* Pb2CdHgSe4 [P3m1]: HSE06 volume per atom 33.9 A^3/atom
* C12H30I4N2 [C2/m], under 6 GPa: r2SCAN (remark: doubtful) reciprocal of the direction-averaged inverse hole effective mass 2.109 m_e
* half-Heusler ScNiSb: r2SCAN calculated band gap Eg 0.34 eV [expt.: band gap 0.38 eV (Arrhenius fit of resistivity)]
* BiAsSe3 [R3m]: LDA heat of formation -0.22 eV/atom
* LaZnAg3Si2 [Amm2]: PBEsol crystal density 7.688 g/cc, average nearest-neighbor distance ⟨dNN⟩ 2.586 Å, a-axis length 4.172 Å, b-axis lattice constant 4.221 Å, cell length c 14.33 Å, average distance from the Zn site to its 2 nearest neighbors 2.567 Å
* Y2MnS4 [Fd-3m], under uniaxial strain of +1% in the [001] direction: HSE06 maximum atom-resolved spin moment 4.300 μB
* Y2TiAu6 [P6/mmm]: r2SCAN spin polarization ratio near the Fermi energy 5.02 %, maximum atom-resolved spin moment 0.933 μB
* CdZn6Se7 [R3m], (0001)-plane biaxial strain: +1.5%: DD-RSH-CAM calculated smallest direct gap 2.207 eV
* thortveitite-type indium disilicate, (010)-plane biaxial strain: -4.5%: HSE06 (remark: doubtful) reciprocal of the direction-averaged inverse hole effective mass 2.275 m_e
* V6GeSi [Pm-3], at 6 GPa: MVS D(E) averaged from about 0.2 eV below to about 0.2 eV above EF 1.338 states/eV per atom
* TaMo3 [Immm], +2% uniaxial strain along [001]: PET-OMAD-S (machine-learned potential) E_strained − E_unstrained 3.913 meV atom⁻¹, σ (uniaxial, tension positive) 4.031 GPa
* Ta4AlW5 [P4/mmm]: PBEsol volume per atom 16.3 A^3/atom